{"formula": "Bi2Te2S", "case": "nanosheet, uniaxial ε = +3.6% along the shortest lattice translation", "xc": "r²SCAN", "ionization energy [eV]": 5.78}
{"formula": "bcc Sr", "case": "biaxially strained by +1.6% in the (001) plane, cell otherwise fixed", "xc": "PET-MAD-S 1.6 (machine-learned potential)", "strain energy per atom [meV atom⁻¹]": 2.718, "avg. in-plane stress (+ = tension) [GPa]": 0.456}
{"formula": "CaMg4Y intermetallic", "sg": "F-43m, cubic", "xc": "PBEsol", "lattice constant a [Å]": 8.577, "density [g/cc]": 2.382, "mean nearest-neighbour distance [Å]": 3.195}
{"formula": "Ni2In-type Mn2Sn", "experiment": "saturation moment per atom = 0.9 μB", "xc": "RPBE", "magnetic moment [Bohr magnetons per atom]": 2.01}
{"formula": "CaMgZn4As4", "sg": "P2/m", "case": "-3.6% biaxial strain in the (001) plane", "xc": "PBEsol+D3(BJ)", "lowest zone-centre optic mode frequency (negative when imaginary) [cm^-1]": 57.31}
{"formula": "SnGeO2", "sg": "P4/nmm", "xc": "HSE06@PBE", "theoretical E_gap [eV]": 1.54}
{"formula": "PbRhAs2", "sg": "R3m", "case": "at 4 GPa", "xc": "PBEsol", "lattice constant a [Å]": 3.847, "c-axis length [Å]": 22.21, "density [g/cc]": 8.050, "mean nearest-neighbour distance [Å]": 2.429, "mean distance between the rhodium site and the 4 closest atoms [Å]": 2.337}
{"formula": "TiAl2 intermetallic", "sg": "Cmcm, orthorhombic", "experiment": "TiAl2 (I41/amd): density = 3.512 g/cm³ (X-ray density)", "xc": "PBEsol", "lattice constant a [Å]": 3.938, "unit-cell edge length b [Å]": 12.84, "c-axis length [Å]": 3.758, "density [g/cc]": 3.559, "mean nearest-neighbour distance [Å]": 2.722}
{"formula": "PbSiN2", "sg": "P3m1, trigonal", "xc": "r2SCAN+rVV10", "volume [Å^3/atom]": 15.2}
{"formula": "europium hydride EuH2", "sg": "P4_2/mnm, tetragonal", "xc": "MACE-MPA-0 (machine-learned potential)", "formation energy from the elements [eV atom⁻¹]": -0.47}
{"formula": "NbRuCoNi intermetallic", "sg": "Pmmm, orthorhombic", "xc": "r²SCAN", "magnetic moment [Bohr magnetons per atom]": 0.37}
{"formula": "YVN2Br2", "sg": "R3m, rhombohedral", "case": "under 1 GPa pressure", "xc": "PBE+D3(BJ)", "ΔV/V [%]": -2.282}
{"formula": "dhcp Al", "xc": "PBE", "lowest zone-centre optic mode frequency (negative when imaginary) [cm^-1]": 80.71}
{"formula": "Pb3ZrTi2O9", "sg": "Cmmm", "case": "at 2.5 GPa", "xc": "MACE-MPA-0 (machine-learned potential)", "volume [Å^3/atom]": 13.2}
{"formula": "ordered Si0.5Ge0.5O2", "sg": "I4_1md, tetragonal", "case": "uniaxial [001] strain of -1%", "xc": "HSE06@PBE", "theoretical E_gap [eV]": 5.14}
{"formula": "zirconium niobium carbide Zr3NbC4", "sg": "R-3m, rhombohedral", "case": "ε_biax = -2% in the (0001) plane", "xc": "r²SCAN", "out-of-plane strain normal to (0001) [%]": 1.115}
{"formula": "KLiTe", "sg": "P4/nmm", "case": "+1% biaxial strain in the (001) plane", "experiment": "unstrained KLiTe (P4/nmm): volume = 30.12 Å³/atom (diffraction)", "xc": "PBEsol", "volume [Å^3/atom]": 29.4}
{"formula": "ordered Hg0.8Mg0.2Se0.2Te0.8", "sg": "I-4, tetragonal", "xc": "PBEsol", "volume [Å^3/atom]": 32.5}
{"formula": "tin silicide SnSi2", "sg": "I-4m2, tetragonal", "case": "ε_biax = +1.6% in the (110) plane", "xc": "GFN1-xTB (tight binding)", "remark": "without LO-TO splitting", "highest phonon wavenumber at q = 0 (without LO–TO splitting) [cm^-1]": 431}
{"formula": "ordered W0.125Mo0.875N", "sg": "Cm, monoclinic", "case": "ε_biax = -3% in the (010) plane", "xc": "PBE", "average DOS within approximately ±0.4 eV of the Fermi level [states/eV per atom]": 0.404, "strain energy per atom [meV atom⁻¹]": 40.50, "avg. in-plane stress (+ = tension) [GPa]": -20.87}
{"formula": "tungsten molybdenum vanadium telluride WMo2VTe8", "sg": "Pm, monoclinic", "case": "ε_biax = -1.2% in the (001) plane", "xc": "r2SCAN+rVV10", "volume [Å^3/atom]": 25.1}
{"formula": "ordered Zr0.5Ti0.5NI", "sg": "Pmm2, orthorhombic", "xc": "PBE+D3(BJ)", "volume [Å^3/atom]": 22.2}
{"formula": "indium gallium aluminum phosphide InGaAlP3", "sg": "Imm2, orthorhombic", "case": "same cell size and shape as InGaAlAs3", "xc": "HSE06@PBE", "theoretical E_gap [eV]": 1.61}
{"formula": "ordered SrHf0.5Ti0.5O3", "sg": "P4/mmm, tetragonal", "case": "uniaxial [100] strain of +3%", "xc": "PBEsol", "CBM effective mass [m0]": 0.62}